Calculated properties

formula & space group & case & method & result & experiment \\
\hline
orthorhombic NiPt$_3$Zn$_4$ & Cmmm & - & r2SCAN meta-GGA & volume 14 Å³ per atom & - \\
monoclinic Be$_2$CdMg$_2$Te$_5$ & P2$_1$ & - & r2SCAN+rVV10 & formation energy -0.7 eV per atom & - \\
monoclinic Be$_4$MgSe$_4$Te & P2$_1$ & - & r2SCAN+rVV10 & formation energy -0.9 eV per atom & - \\
rhombohedral In$_2$Se$_3$ & R$\bar{3}$c & - & r2SCAN+rVV10 & density 6.08 g/cm³; cohesive energy 3.33 eV/atom; states at Fermi level 0.006 per eV per atom & In2Se3 (orthorhombic): density 5.67 g/cm³; In2Se3 (phase not stated): cohesive energy 3.05 eV per atom (heats of formation) \\
cubic Al$_2$BeO$_4$ & Fd$\bar{3}$m & - & DFT-LDA & net magnetic moment 0.0 μB per atom & - \\
tetragonal NbO$_8$ScSi$_2$ & I$\bar{4}$m2 & - & r2SCAN meta-GGA & volume 10 Å³ per atom & - \\
cubic In$_2$O$_{12}$W$_3$ & Ia$\bar{3}$d & - & r2SCAN meta-GGA & bulk modulus 43 GPa & - \\
Au3Zn2Al & P-3m1 & - & r2SCAN meta-GGA & calculated band gap 0.0 eV & - \\
rhombohedral ordered ZnGa$_{1.5}$Al$_{0.5}$O$_4$ & R$\bar{3}$m & - & r2SCAN meta-GGA & net magnetic moment 0.0 μB per atom & - \\
SrBeF4 & Cmcm & - & a hybrid's calculation of manganese's light (HSE06 ΔSCF on r2SCAN+U's structure, scaled to measurement) & energy of Mn²⁺'s emission 2.57 eV & - \\
TiW2B4 & Immm & (114) surface & r2SCAN meta-GGA & work function 4.4 eV & - \\
tetragonal Ge$_2$LaRu$_2$(001) surface & I4/mmm & - & RPBE & adsorption energy of N by RPBE 0.98 eV & - \\
TaNiB & Pnma & (001) surface, no spin & r2SCAN meta-GGA & surface energy 3.5 J/m² & - \\
Be2TeSe & Pca21 & As on Se's site & the study of a defect (r2SCAN+rVV10, against HSE06's band edges, with one trapped carrier's self-interaction removed) & defect's formation energy in mid-gap, under the growth that favours it -0.20 eV & - \\
hexagonal K$_3$S$_6$Se$_6$Ta$_8$Te$_4$ & P$\bar{6}$m2 & - & r2SCAN meta-GGA & density 6.43 g/cm³; energy above competing phases 4 meV/atom; cohesive energy 5.09 eV/atom; states at Fermi level 0.33 per eV per atom & - \\
orthorhombic Ni$_4$Pd$_5$ & Immm & - & r2SCAN meta-GGA & largest atomic moment 1.05 μB; magnetisation 0.51 T; size of the spin polarisation at Fermi level 72 %; lead of parallel spins over the best other order 24 meV per magnetic atom & - \\
monoclinic Bi$_7$LaS$_{12}$ & P2$_1$/m & - & r2SCAN+rVV10 & bulk modulus 42 GPa & - \\
K2VSbSe2S3 & P21/m & - & an optimally tuned hybrid (PBE-based, with a spin-orbit correction) & calculated excess of the least direct gap over the band gap, by the optimally tuned hybrid 0.00 eV & - \\
Th2SnO5 & P4/nmm & - & r2SCAN meta-GGA & density 8.82 g/cm³; energy above competing phases 24 meV/atom; cohesive energy 7.14 eV/atom & - \\
orthorhombic IrSn$_2$Sr & Cmcm & - & rev-vdW-DF2 & calculated band gap 0.0 eV & - \\
1T-MoS2 & P-3m1 & - & r2SCAN+rVV10 & formation energy -0.7 eV per atom & MoS2 (P63/mmc): formation enthalpy -275.4 kJ/mol (298 K) \\
SrCa2CuZn2Si3 & Cmcm & - & DFT-LDA & formation energy -0.5 eV per atom & - \\
orthorhombic AgBiRb$_2$Se$_4$ & Fddd & - & r2SCAN+rVV10 & density 5.37 g/cm³; cohesive energy 2.90 eV/atom; states at Fermi level 0.123 per eV per atom & - \\
rhombohedral La$_2$O$_4$Pb(01$\bar{1}$5) surface & R$\bar{3}$m & - & r2SCAN meta-GGA & surface energy 0.5 J/m² & - \\
monoclinic AlF$_3$ & P2$_1$/m & - & HSE06 hybrid DFT & calculated band gap 10.2 eV & AlF3 (R-3c): band gap 11.0 eV (approximate value) \\
cubic Al$_5$Bi$_3$O$_{12}$ & Ia$\bar{3}$d & - & r2SCAN, with faces that a learned potential relaxed and DFT didn't & formation energy of a 5 nm particle, from slabs that a learned potential relaxed and DFT didn't -2.395 eV per atom & - \\
tetragonal Ba$_3$Ru$_8$Sc$_{10}$ & P4/mmm & - & r2SCAN meta-GGA & bulk modulus 34 GPa & - \\
monoclinic ordered Mg$_{1.5}$Hg$_{0.5}$SBr$_2$ & C2/m & - & r2SCAN+U, scaled to measurement & energy of Mn²⁺'s emission from r2SCAN+U 1.66 eV & - \\
tetragonal CoFe$_2$Pd$_3$ & P4/mmm & double counting: fixed, kelvin: 600 & r2SCAN+DMFT at 600 K with a fixed double counting & magnetic ions' share of the states at the poorer edge of the gap by DMFT, taken as 0 if there is no gap or a wide band sets it 0.00 % & - \\
rhombohedral Cu$_3$O$_{12}$Ta$_4$(02$\bar{2}$1) surface & R3c & - & r2SCAN meta-GGA & surface energy 1.1 J/m² & - \\
MnGa4 & Im-3m & (411) surface & r2SCAN meta-GGA & work function 4.2 eV & - \\
trigonal Te$_{18}$Zr$_{13}$ & P$\bar{3}$1m & - & r2SCAN+D3 & density 6.85 g/cm³; energy above competing phases 113 meV/atom; states at Fermi level 0.27 per eV per atom & - \\